Simulation summary

Q: What does PET-MAD-S 1.6+D3(BJ) (machine-learned potential) give for Ta₂Sc₅LuO₁₄ in C2, monoclinic?
A: The volume is 11.6 Å³ per atom.

Q: What does revPBE give for dhcp Al?
A: The volume is 16.8 Å³ per atom.
Measurements on Al (Fm-3m) find a volume of 16.41 Å³/atom (diffraction).

Q: What does r²SCAN+rVV10 give for trigonal Se in P3₂21, trigonal (ε_[0001] = -1%, uniaxial) (remark: doubtful: it relaxed to a cell whose proportions differ from the given one's by over 8%)?
A: The volume is 26.9 Å³ per atom.
In experiments on unstrained Se (P3121), the volume is 26.10 Å³/atom (diffraction).

Q: What does PBE give for PrMn5Ga7 in Cm?
A: The volume is 15.6 Å³ per atom.